Simulation summary

Si4CSn3 (space group Pmm2), +1% biaxial strain in the (001) plane / HSE / density of states within about 0.2 eV of the Fermi level: 0.042 states/eV per atom
PtNi3 (space group I4/mmm), spins ferromagnetic / GGA-PBEsol / net moment: 0.6 μB/atom; vs lab value: Ni0.75Pt0.25 (alloy): saturation moment per atom = 0.44 μB
rhombohedral zirconium tungsten titanium carbide (Zr₂WTi₂C₅) (space group R3m, #160), ordered R3m structure with 25% unlike-atom pairs / PET-MAD-S 1.6 (machine-learned potential) / energy relative to the R-3m order with 0% unlike pairs: 4.107 meV/atom
Ta6AlGa (space group Amm2) / SevenNet-0 (machine-learned potential) (remark: doubtful: it relaxed to a cell whose proportions differ from the given one's by over 8%) / volume: 18 Å³/atom
thortveitite-type In₂Si₂O₇, -4.5% (010) biaxial strain, out-of-plane dimension fixed / GGA-PBEsol / mean electron mass: 0.38 m_e
triclinic calcium zinc oxide (CaZn₃O₄) (space group P1, #1) / GGA-PBEsol / volume: 13 Å³/atom
tetragonal Pt-Fe-Ni compound PtFe₆Ni₇ (space group P4/mmm, #123), at p = 3 GPa / BEEF-vdW (remark: doubtful: the average over energy may be far from the value at the Fermi level itself, and can even change the other way) / density of states within about 0.4 eV of the Fermi level: 0.857 states/eV per atom
tetragonal Ti-Co-Cu compound Ti₂CoCu (space group I4/mmm, #139) / r²SCAN (remark: doubtful) / shear modulus (Hill average): 60.22 GPa / Young's modulus (Hill average): 157.4 GPa / elastic constant C11: 189.0 GPa / elastic constant C12: 100.7 GPa / elastic constant C13: 119.6 GPa / elastic constant C33: 167.1 GPa
MoO3 (space group P6/mmm) / r²SCAN / density of states within about 0.2 eV of the Fermi level: 0.158 states/eV per atom / mean Fermi velocity: 5.998 10⁵ m/s
scheelite-type YVO₄ (space group I4₁/a, #88) / CHGNet 0.3.0 (machine-learned potential) / volume: 12 Å³/atom; vs lab value: YVO4 (I41/amd): volume = 13.28 Å³/atom (diffraction)
tetragonal Ti-Ni compound Ti₅Ni₃ (space group P4/mmm, #123) / SevenNet-0 (machine-learned potential) / shear modulus (Hill average): 27.56 GPa / Young's modulus (Hill average): 77.79 GPa / elastic constant C11: 176.2 GPa / elastic constant C12: 133.6 GPa / elastic constant C13: 132.1 GPa / elastic constant C33: 165.4 GPa
PdNi2In (space group I-4m2) / SevenNet-l3i5 (machine-learned potential) / elastic constant C44: 58.74 GPa / Poisson's ratio (Hill average): 0.386 / longitudinal speed of sound in a polycrystal: 4.354 km/s / transverse speed of sound in a polycrystal: 1.875 km/s / elastic Debye temperature: 258.8 K
anosovite-type Ta₃N₅ / r²SCAN / mean electron mass: 0.45 m_e
rhombohedral yttrium selenide (Y₈Se₃) (space group R3̄m, #166) / rev-vdW-DF2 / energy of formation: -0.9 eV/atom
orthorhombic lead tin mercury selenide (PbSn₂HgSe₄) (space group Cmmm, #65) / PET-MAD-S 1.6 (machine-learned potential) / volume: 27 Å³/atom
Mn2RuAuSb2 (space group P-4m2) / r²SCAN / energy of formation: -0.2 eV/atom